Calculated properties

## LiV2O5 (space group Pmn21)
r2SCAN+U results
mean atomic volume: 11.8 Å3/atom
lab value: LiV2O5 (Cmcm): volume 12.53 Å³/atom (diffraction)

## Sc₄AsS₃ (space group I4/mmm, no. 139)
r²SCAN results
mean atomic volume: 18.4 Å3/atom

## ScMoO₂ (scandium molybdenum oxide) (space group C2/c, no. 15)
r2SCAN+U+rVV10 results
mean atomic volume: 13.8 Å3/atom

## Th₃SiBi₂ (space group Fddd, no. 70)
r²SCAN results
mean atomic volume: 31.9 Å3/atom

## double perovskite Ba₂MnWO₆
r²SCAN results
mean atomic volume: 13.8 Å3/atom

## ErCoSi (erbium cobalt silicide) (space group Pnma, no. 62)
r²SCAN results
mean atomic volume: 16.2 Å3/atom

## Sc₄Ir₃ intermetallic (space group R-3, no. 148)
r²SCAN results
mean atomic volume: 17.3 Å3/atom

## YN (space group P63/mmc)
r2SCAN+rVV10 results
mean atomic volume: 17.0 Å3/atom
lab value: YN (Fm-3m): volume 14.65 Å³/atom (diffraction)